Computed values

[DFT (r2SCAN)] monoclinic Zr2Ta2C3 (C2/m), at 4.5 GPa: a-axis lattice constant = 10.90 Å, unit cell dimension b = 3.238 Å, lattice parameter c = 5.490 Å, crystallographic density Dx = 10.27 g/cm^3, average nearest-neighbor distance = 2.192 Å, distance from zirconium to the closest atom in its first coordination shell = 2.287 Å
[DFT (r2SCAN)] rhombohedral Ta5C3P2 (R-3m): a-axis lattice constant = 3.233 Å, lattice parameter c = 42.75 Å, crystallographic density Dx = 12.91 g/cm^3, average nearest-neighbor distance = 2.289 Å
[DFT (r2SCAN)] Ta3CrAl2C2 (P3m1), +2% biaxial strain in the (0001) plane: a-axis lattice constant = 3.097 Å, lattice parameter c = 13.31 Å, crystallographic density Dx = 10.11 g/cm^3, average nearest-neighbor distance = 2.282 Å, distance from chromium to the closest atom in its first coordination shell = 2.013 Å, distance from chromium to the furthest atom in its first coordination sphere = 2.013 Å
[DFT (r2SCAN)] monoclinic Sc8C2N2Se3S (C2/m), -4.5% biaxial strain in the (001) plane: a-axis lattice constant = 11.45 Å, unit cell dimension b = 6.614 Å, lattice parameter c = 7.265 Å, crystallographic density Dx = 4.830 g/cm^3, average nearest-neighbor distance = 2.362 Å, distance from nitrogen to the closest atom in its first coordination shell = 2.263 Å
[r2SCAN+rVV10] Sn3O4 (P21/c), +0.75% uniaxial strain along [001]: a-axis lattice constant = 8.112 Å, unit cell dimension b = 4.822 Å, lattice parameter c = 5.804 Å, crystallographic density Dx = 6.165 g/cm^3, average nearest-neighbor distance = 2.071 Å, distance from oxygen to the closest atom in its first coordination shell = 2.068 Å
[DFT (PBEsol)] tetragonal Ir5CoAl4 (P4/mmm), at 5 GPa: a-axis lattice constant = 2.953 Å, lattice parameter c = 14.88 Å, crystallographic density Dx = 14.44 g/cm^3, average nearest-neighbor distance = 2.546 Å, distance from aluminum to the closest atom in its first coordination shell = 2.527 Å, distance from aluminum to the furthest atom in its first coordination sphere = 3.017 Å
[DFT (r2SCAN)] monoclinic RhAg3Cu4 (P2/m), +2.4% biaxial strain in the (001) plane: a-axis lattice constant = 4.826 Å, unit cell dimension b = 2.770 Å, lattice parameter c = 8.757 Å, crystallographic density Dx = 9.803 g/cm^3, average nearest-neighbor distance = 2.632 Å, distance from silver to the closest atom in its first coordination shell = 2.603 Å
[HSE06+D3] triclinic C11H8BrN3O (P-1): a-axis lattice constant = 5.872 Å, unit cell dimension b = 7.458 Å, lattice parameter c = 13.45 Å, crystallographic density Dx = 1.770 g/cm^3, average nearest-neighbor distance = 1.178 Å, distance from bromine to the closest atom in its first coordination shell = 1.887 Å; vs experiment: a = 5.84, b = 7.332, c = 13.336 Å (single crystal, 120 K, single-crystal X-ray diffraction, on the paper's own axes)
[DFT (PBEsol)] tetragonal LaPtPdIn2 (P4/nmm) (remark: doubtful): a-axis lattice constant = 4.261 Å, lattice parameter c = 12.13 Å, distance from platinum to the closest atom in its first coordination shell = 2.664 Å, distance from platinum to the furthest atom in its first coordination sphere = 2.798 Å
[DFT (r2SCAN)] orthorhombic VCrB2 (Amm2), +1.5% biaxial strain in the (001) plane: a-axis lattice constant = 2.971 Å, unit cell dimension b = 3.018 Å, lattice parameter c = 7.844 Å, crystallographic density Dx = 5.881 g/cm^3, average nearest-neighbor distance = 2.003 Å, distance from chromium to the closest atom in its first coordination shell = 2.213 Å
[DFT (PBEsol)] tetragonal TiTa4Fe5 (P4/mmm), +1.2% biaxial strain in the (001) plane: a-axis lattice constant = 3.041 Å, lattice parameter c = 14.89 Å, crystallographic density Dx = 12.67 g/cm^3, average nearest-neighbor distance = 2.611 Å, distance from iron to the closest atom in its first coordination shell = 2.590 Å, distance from iron to the furthest atom in its first coordination sphere = 3.041 Å
[DFT (r2SCAN)] hexagonal InBi2 (P6/mmm): a-axis lattice constant = 5.723 Å, lattice parameter c = 3.315 Å, crystallographic density Dx = 9.409 g/cm^3, average nearest-neighbor distance = 3.308 Å, distance from bismuth to the closest atom in its first coordination shell = 3.304 Å, distance from bismuth to the furthest atom in its first coordination sphere = 3.696 Å
[HSE06+D3] monoclinic HfSn2S2Se4 (Cm), +2.4% uniaxial strain along [010]: a-axis lattice constant = 14.28 Å, unit cell dimension b = 3.824 Å, lattice parameter c = 8.893 Å, crystallographic density Dx = 5.674 g/cm^3, average nearest-neighbor distance = 2.626 Å, distance from tin to the closest atom in its first coordination shell = 2.588 Å
[hybrid DFT (HSE06)] tetragonal CsK2RhO2 (I4/mmm), +2% biaxial strain in the (001) plane: a-axis lattice constant = 5.495 Å, lattice parameter c = 9.797 Å, crystallographic density Dx = 3.884 g/cm^3, average nearest-neighbor distance = 2.377 Å, distance from cesium to the closest atom in its first coordination shell = 3.023 Å, distance from cesium to the furthest atom in its first coordination sphere = 3.023 Å
[hybrid DFT (HSE06)] tetragonal tin(II) selenide (I4/m), -1.6% biaxial strain in the (001) plane: a-axis lattice constant = 11.67 Å, lattice parameter c = 3.944 Å, crystallographic density Dx = 4.888 g/cm^3, average nearest-neighbor distance = 2.705 Å, distance from selenium to the closest atom in its first coordination shell = 2.705 Å, distance from selenium to the furthest atom in its first coordination sphere = 3.223 Å; vs experiment: unstrained SnSe (Pnma): density = 6.179 g/cm³ (273 K)
[DFT (r2SCAN)] Hf3Ti2In3 (Immm): a-axis lattice constant = 4.163 Å, unit cell dimension b = 4.311 Å, lattice parameter c = 18.18 Å, crystallographic density Dx = 9.931 g/cm^3, average nearest-neighbor distance = 2.972 Å, distance from hafnium to the closest atom in its first coordination shell = 2.996 Å
[r2SCAN+D3(BJ)] triclinic C10H8I2F2N2Pt (P-1), at 0.5 GPa: a-axis lattice constant = 6.693 Å, unit cell dimension b = 7.564 Å, lattice parameter c = 7.994 Å, crystallographic density Dx = 3.325 g/cm^3, average nearest-neighbor distance = 1.304 Å, first-shell ⟨d⟩ at the I site = 2.616 Å
[DFT (r2SCAN)] Ti6In6P2N (C2/m): a-axis lattice constant = 5.762 Å, unit cell dimension b = 9.965 Å, lattice parameter c = 10.11 Å, crystallographic density Dx = 6.127 g/cm^3, average nearest-neighbor distance = 2.438 Å, β angle of the conventional unit cell = 100.9 deg
[hybrid DFT (HSE06)] orthorhombic ordered Cd0.75Hg0.25S (Amm2), +0.75% biaxial strain in the (010) plane: a-axis lattice constant = 4.228 Å, unit cell dimension b = 10.02 Å, lattice parameter c = 10.25 Å, crystallographic density Dx = 5.092 g/cm^3, average nearest-neighbor distance = 2.528 Å, distance from mercury to the closest atom in its first coordination shell = 2.530 Å
[DFT (r2SCAN)] GeSi4C2 (R3m), +1.5% biaxial strain in the (0001) plane: a-axis lattice constant = 3.432 Å, lattice parameter c = 60.52 Å, crystallographic density Dx = 3.372 g/cm^3, average nearest-neighbor distance = 1.999 Å, distance from germanium to the closest atom in its first coordination shell = 2.077 Å, distance from germanium to the furthest atom in its first coordination sphere = 2.428 Å
[rVV10] triclinic PdTe2Br6 (P-1), at 8 GPa: a-axis lattice constant = 4.156 Å, unit cell dimension b = 6.734 Å, lattice parameter c = 9.070 Å, crystallographic density Dx = 6.093 g/cm^3, average nearest-neighbor distance = 2.537 Å, distance from tellurium to the closest atom in its first coordination shell = 2.539 Å
[DFT (r2SCAN)] orthorhombic Ta2RuPt (Cmmm), +0.8% uniaxial strain along [001]: a-axis lattice constant = 7.552 Å, unit cell dimension b = 8.098 Å, lattice parameter c = 4.206 Å, crystallographic density Dx = 16.99 g/cm^3, average nearest-neighbor distance = 2.731 Å, distance from platinum to the closest atom in its first coordination shell = 2.768 Å
[rev-vdW-DF2] rhombohedral Sn3Te4 (R-3m): a-axis lattice constant = 4.310 Å, lattice parameter c = 42.03 Å, crystallographic density Dx = 6.384 g/cm^3, average nearest-neighbor distance = 3.044 Å
[DFT (r2SCAN)] rhombohedral nickel monoaluminide (R-3m): a-axis lattice constant = 2.696 Å, lattice parameter c = 11.62 Å, crystallographic density Dx = 5.836 g/cm^3, average nearest-neighbor distance = 2.484 Å, d_min(Ni–any atom) = 2.484 Å; vs experiment: NiAl (Pm-3m): density = 5.9 g/cm³ (298 K)